Simulation summary

With HSE06+D3, we obtain for C22H12S4 (space group P-1) (at 1 GPa) a lattice parameter a of 5.843 angstrom, a b lattice parameter of 7.673 angstrom, a lattice parameter c of 17.97 angstrom, a ρ of 1.691 g/cm3, an average nearest-neighbour interatomic distance of 1.229 angstrom and a smallest first-neighbour distance of sulfur of 1.728 angstrom. In the lab, C22H12S4 (P-1) shows a = 5.929, b = 7.85, c = 18.07 Å (single crystal, 93.2 K, single-crystal X-ray diffraction, on the paper's own axes).

Calculations on C<sub>2</sub>Ge<sub>10</sub>SiSn<sub>3</sub> (space group Cm, #8) (+1.2% uniaxial strain parallel to [010]) with r²SCAN yield a lattice parameter a of 13.57 angstrom, a b lattice parameter of 7.928 angstrom, a lattice parameter c of 7.878 angstrom, a ρ of 5.436 g/cm3, an average nearest-neighbour interatomic distance of 2.264 angstrom and a smallest first-neighbour distance of silicon of 2.026 angstrom.